Computed values

TiCo6Ge6 (titanium cobalt germanide) (P6/mmm, No. 191), -2% uniaxial strain along [11-20] by DFT (PBEsol) -> D(E) averaged from about 0.4 eV below to about 0.4 eV above EF 0.797 states/eV per atom, strain energy 4.644 meV/atom, σ (uniaxial, tension positive) -5.860 GPa
cadmium nitride (C2/m, No. 12) by r2SCAN meta-GGA -> D(E) averaged from about 0.4 eV below to about 0.4 eV above EF 0.076 states/eV per atom
Hf3Zr2VN6 (hafnium zirconium vanadium nitride) (P3m1, No. 156), +1% biaxial strain in the (0001) plane by DFT (PBEsol) -> D(E) averaged from about 0.4 eV below to about 0.4 eV above EF 0.420 states/eV per atom, strain energy 4.070 meV/atom, average in-plane stress (tensile positive) 5.594 GPa
Zr-Pd compound Zr9Pd11 (I4/m, No. 87) by DFT-LDA -> D(E) averaged from about 0.4 eV below to about 0.4 eV above EF 0.899 states/eV per atom
V2Mn4GeSi (I4mm, No. 107) by DFT (PBEsol) -> D(E) averaged from about 0.4 eV below to about 0.4 eV above EF 0.861 states/eV per atom, spin polarization near EF -34.27 %, GH 113.8 GPa, aggregate Young's modulus Y (VRH) 294.8 GPa, Γ-point frequency of the computational cell's topmost phonon branch 361.8 cm^-1, largest on-site spin moment 0.555 Bohr magnetons
Fe-Co-Pt compound FeCoPt (Pnma, No. 62) by DFT (PBEsol) -> D(E) averaged from about 0.4 eV below to about 0.4 eV above EF 1.171 states/eV per atom, spin polarization near EF -34.15 %, GH 70.67 GPa, aggregate Young's modulus Y (VRH) 192.2 GPa, largest on-site spin moment 2.707 Bohr magnetons, Poisson's ratio (Hill) 0.360
Ag2Zn5Al (Pbam), +3% biaxial strain in the (010) plane, other dimensions held by DFT (PBEsol) -> D(E) averaged from about 0.4 eV below to about 0.4 eV above EF 0.308 states/eV per atom, average in-plane stress (tensile positive) 4.888 GPa
TiAlN2 (titanium aluminum nitride) (Pmmn, No. 59) by r2SCAN-L -> D(E) averaged from about 0.4 eV below to about 0.4 eV above EF 0.336 states/eV per atom
CoCuO4 (cobalt copper oxide) (I4_1md, No. 109), on the lattice of IrCuO4 by DFT (PBEsol) -> D(E) averaged from about 0.4 eV below to about 0.4 eV above EF 0.744 states/eV per atom, spin polarization near EF -33.72 %, GH 48.65 GPa, aggregate Young's modulus Y (VRH) 123.3 GPa, elastic stiffness c11 208.5 GPa, elastic stiffness c12 -2.07 GPa
PbSi9C2 (P3m1, No. 156) by DFT-LDA -> D(E) averaged from about 0.4 eV below to about 0.4 eV above EF 0.182 states/eV per atom
ferberite (ferrous tungstate) (P2/c, No. 13) by SCAN -> D(E) averaged from about 0.4 eV below to about 0.4 eV above EF 0.405 states/eV per atom, spin polarization near EF -99.27 %, largest on-site spin moment 3.704 Bohr magnetons; vs expt.: ordered moment 4.75 μB (for Fe, at 30 K, by neutron diffraction, on a powder)
Mn-Pd-In-Sn compound Mn2Pd4InSn (R-3m, No. 166), spins alternating (0001) planes by PBEsol+SOC -> D(E) averaged from about 0.4 eV below to about 0.4 eV above EF 0.476 states/eV per atom, largest on-site spin moment 3.879 Bohr magnetons, magnitude of the largest atomic orbital magnetic moment 0.011 Bohr magnetons, total energy relative to the ferromagnetically initialized calculation 18.03 meV per Mn atom